Crystal; Symmetry; Method; Result; experiment
Nb4O15Sr5; P-3c1, #165; HSE06; "unit-cell edge length a 5.654 angstrom; lattice constant c 22.990 angstrom"; a = 5.655 Å (powder X-ray diffraction)
monoclinic lithium zirconium oxide; C2/c, #15; vdW-DF2; "unit-cell edge length a 5.580 angstrom; cell length b 9.153 angstrom; lattice constant c 5.569 angstrom; ∠(a, c) 113.76 °"; a = 5.427, b = 9.031, c = 5.423 Å (powder X-ray diffraction, on the paper's own axes)